First-principles data

tetragonal elemental fluorine (F) in I4/m, at 2 GPa; r2SCAN+D3(BJ) (remark: doubtful); cell parameter a: 8.614 Å; c: 2.829 Å; D_calc: 2.405 g/cm³; average nearest-neighbor distance ⟨dNN⟩: 1.400 Å; minimum first-shell coordination distance d_min of F: 1.400 Å; longest F bond length in the first coordination shell: 1.400 Å; vs lab value: F2 (solid) at ambient pressure: density 1.9 g/cm³
trigonal InGa3As4 in P3m1; r2SCAN; cell parameter a: 4.070 Å; c: 13.47 Å; D_calc: 5.360 g/cm³; average nearest-neighbor distance ⟨dNN⟩: 2.477 Å
monoclinic Hf2TaSe4Te2 in C2/m; rVV10; cell parameter a: 14.43 Å; lattice parameter b: 3.768 Å; c: 9.444 Å; D_calc: 7.596 g/cm³; average nearest-neighbor distance ⟨dNN⟩: 2.705 Å; angle between the a and c axes of the conventional cell: 109.3 deg
tetragonal Cs2YbCl4 in I4/mmm; HSE06 (remark: doubtful); cell parameter a: 5.463 Å; average nearest-neighbor distance ⟨dNN⟩: 2.945 Å; minimum first-shell coordination distance d_min of Cl: 2.732 Å; longest Cl bond length in the first coordination shell: 2.761 Å
monoclinic HgAlTlSnBr4 in Cm; r2SCAN; cell parameter a: 13.49 Å; lattice parameter b: 4.399 Å; c: 9.663 Å; D_calc: 5.567 g/cm³; average nearest-neighbor distance ⟨dNN⟩: 2.892 Å; angle between the a and c axes of the conventional cell: 115.2 deg
rhombohedral MgZnSe2 in R3m, -1.2% biaxial strain in the (0001) plane; r2SCAN; cell parameter a: 4.050 Å; c: 20.32 Å; D_calc: 4.274 g/cm³; average nearest-neighbor distance ⟨dNN⟩: 2.473 Å; minimum first-shell coordination distance d_min of Mg: 2.518 Å; longest Mg bond length in the first coordination shell: 2.573 Å
trigonal GaB2NAs2 in P3m1, at 6 GPa; HSE06; cell parameter a: 3.277 Å; c: 8.093 Å; D_calc: 5.629 g/cm³; average nearest-neighbor distance ⟨dNN⟩: 1.861 Å; minimum first-shell coordination distance d_min of N: 1.553 Å; longest N bond length in the first coordination shell: 1.553 Å
orthorhombic PtCu2Al3 in Cmmm; r2SCAN; cell parameter a: 4.029 Å; lattice parameter b: 12.02 Å; c: 3.335 Å; D_calc: 8.287 g/cm³; average nearest-neighbor distance ⟨dNN⟩: 2.579 Å
CuAu-type copper indium disulfide; r2SCAN; cell parameter a: 3.932 Å; c: 5.488 Å; D_calc: 4.745 g/cm³; average nearest-neighbor distance ⟨dNN⟩: 2.357 Å; vs lab value: a = 3.932, c = 5.498 Å (single crystal, single-crystal X-ray diffraction); CuInS2 (chalcopyrite, I-42d): density 4.71 g/cm³
trigonal InCdGaF6 in P312, +2.4% biaxial strain in the (0001) plane; r2SCAN; cell parameter a: 5.742 Å; c: 5.396 Å; D_calc: 4.429 g/cm³; average nearest-neighbor distance ⟨dNN⟩: 2.043 Å; minimum first-shell coordination distance d_min of Ga: 1.912 Å; longest Ga bond length in the first coordination shell: 1.912 Å
monoclinic InAlB2N4 in Pm, -0.75% uniaxial strain along [001]; r2SCAN; cell parameter a: 4.756 Å; lattice parameter b: 2.898 Å; c: 5.237 Å; D_calc: 5.050 g/cm³; average nearest-neighbor distance ⟨dNN⟩: 1.692 Å; minimum first-shell coordination distance d_min of Al: 1.893 Å
RbKO in F-43m; r2SCAN; cell parameter a: 6.575 Å; D_calc: 3.285 g/cm³; average nearest-neighbor distance ⟨dNN⟩: 2.847 Å
orthorhombic SnSi3 in Cmcm, -2% biaxial strain in the (001) plane; r2SCAN; cell parameter a: 7.989 Å; lattice parameter b: 11.29 Å; c: 4.048 Å; D_calc: 3.692 g/cm³; average nearest-neighbor distance ⟨dNN⟩: 2.422 Å; minimum first-shell coordination distance d_min of Sn: 2.491 Å
gamma-InSe in R3m, -1.5% uniaxial strain along [1-100]; r2SCAN+D3(BJ); cell parameter a: 3.983 Å; c: 25.40 Å; D_calc: 5.479 g/cm³; average nearest-neighbor distance ⟨dNN⟩: 2.635 Å; minimum first-shell coordination distance d_min of In: 2.635 Å; longest In bond length in the first coordination shell: 2.785 Å; vs lab value: unstrained InSe (rhombohedral, R3m): a = 4.005, c = 24.96 Å (X-ray diffraction), density 5.53 g/cm³
triclinic W8NbMo in P-1, -3% biaxial strain in the (001) plane; r2SCAN; cell parameter a: 5.114 Å; lattice parameter b: 5.115 Å; c: 6.452 Å; D_calc: 17.77 g/cm³; average nearest-neighbor distance ⟨dNN⟩: 2.670 Å; minimum first-shell coordination distance d_min of Nb: 2.681 Å
monoclinic SnPtS2Te2 in P2/m; r2SCAN+D3(BJ); cell parameter a: 6.151 Å; lattice parameter b: 3.853 Å; c: 6.573 Å; D_calc: 6.799 g/cm³; average nearest-neighbor distance ⟨dNN⟩: 2.533 Å; average distance between Te and its 3 nearest neighbours: 2.742 Å
NaLaOsH6 in F-43m; r2SCAN; cell parameter a: 7.328 Å; D_calc: 6.047 g/cm³; average nearest-neighbor distance ⟨dNN⟩: 1.910 Å
monoclinic Be2ZnSe3 in Cc, +3.6% biaxial strain in the (001) plane; r2SCAN; cell parameter a: 6.751 Å; lattice parameter b: 11.73 Å; c: 6.439 Å; D_calc: 4.443 g/cm³; average nearest-neighbor distance ⟨dNN⟩: 2.286 Å; minimum first-shell coordination distance d_min of Be: 2.248 Å
InGa3As2Sb2 in Amm2, at 4 GPa; r2SCAN; cell parameter a: 4.173 Å; lattice parameter b: 8.318 Å; c: 11.81 Å; D_calc: 5.811 g/cm³; average nearest-neighbor distance ⟨dNN⟩: 2.503 Å; minimum first-shell coordination distance d_min of Ga: 2.439 Å
Bi2Sn3As6 in R3m; r2SCAN; cell parameter a: 4.131 Å; c: 56.83 Å; D_calc: 7.258 g/cm³; average nearest-neighbor distance ⟨dNN⟩: 2.793 Å
RbHgBiBr6 in P312; r2SCAN; cell parameter a: 7.377 Å; c: 7.501 Å; D_calc: 4.577 g/cm³; average nearest-neighbor distance ⟨dNN⟩: 2.908 Å; average distance between Br and its 2 nearest neighbours: 2.857 Å
CaAl2Se4 in I422; r2SCAN; cell parameter a: 7.586 Å; c: 6.173 Å; D_calc: 3.832 g/cm³; average nearest-neighbor distance ⟨dNN⟩: 2.512 Å
orthorhombic CsCuO2 in Cmcm; r2SCAN; cell parameter a: 5.324 Å; lattice parameter b: 12.16 Å; c: 5.418 Å; D_calc: 4.326 g/cm³; average nearest-neighbor distance ⟨dNN⟩: 2.104 Å; vs lab value: a = 5.22, b = 12.19, c = 5.43 Å (diffraction, on the paper's own axes)
wurtzite boron monophosphide, +0.8% uniaxial strain along [0001]; r2SCAN; cell parameter a: 3.187 Å; c: 5.332 Å; D_calc: 2.959 g/cm³; average nearest-neighbor distance ⟨dNN⟩: 1.959 Å; minimum first-shell coordination distance d_min of B: 1.959 Å; longest B bond length in the first coordination shell: 1.993 Å; vs lab value: unstrained BP (sphalerite, F-43m): density 2.9 g/cm³ (low-temperature form)
BaLaAgS3 in Cmcm; HSE06; cell parameter a: 4.249 Å; lattice parameter b: 13.80 Å; c: 10.80 Å; D_calc: 5.041 g/cm³; average nearest-neighbor distance ⟨dNN⟩: 2.702 Å; minimum first-shell coordination distance d_min of S: 2.525 Å
tetragonal Ag2InGaTe4 in I-42m; r2SCAN; cell parameter a: 6.290 Å; c: 13.08 Å; D_calc: 5.847 g/cm³; average nearest-neighbor distance ⟨dNN⟩: 2.709 Å
cubic Ba2ZrPbO6 in Fm-3m, +0.5% uniaxial strain along [111]; r2SCAN; cell parameter a: 8.489 Å; D_calc: 7.264 g/cm³; average nearest-neighbor distance ⟨dNN⟩: 2.275 Å; minimum first-shell coordination distance d_min of Ba: 2.995 Å; longest Ba bond length in the first coordination shell: 3.009 Å; average lateral strain: -0.136 %
trigonal TiMo3CN3 in P3m1; r2SCAN; cell parameter a: 2.866 Å; c: 11.24 Å; D_calc: 8.094 g/cm³; average nearest-neighbor distance ⟨dNN⟩: 2.154 Å
Ga4Al3Sb4As3 in R3m; r2SCAN; cell parameter a: 4.207 Å; c: 72.08 Å; D_calc: 4.833 g/cm³; average nearest-neighbor distance ⟨dNN⟩: 2.541 Å
LaCu2P2 in I4/mmm; r2SCAN; cell parameter a: 3.899 Å; c: 11.23 Å; D_calc: 6.382 g/cm³; average nearest-neighbor distance ⟨dNN⟩: 2.507 Å
C54 titanium disilicide, +1.6% biaxial strain in the (100) plane; r2SCAN; cell parameter a: 4.757 Å; lattice parameter b: 8.363 Å; c: 8.654 Å; D_calc: 4.014 g/cm³; average nearest-neighbor distance ⟨dNN⟩: 2.555 Å; minimum first-shell coordination distance d_min of Ti: 2.577 Å; vs lab value: TiSi2 (Fddd): a = 4.8, b = 8.27, c = 8.55 Å (quoted from Rosenkranz and Frommeyer, on the paper's own axes); unstrained TiSi2 (Fddd): density 4.1 g/cm³
monoclinic Fe2Pd3Ni in C2/m; PBEsol; cell parameter a: 8.230 Å; lattice parameter b: 3.773 Å; c: 5.258 Å; D_calc: 10.39 g/cm³; average nearest-neighbor distance ⟨dNN⟩: 2.606 Å; angle between the a and c axes of the conventional cell: 106.5 deg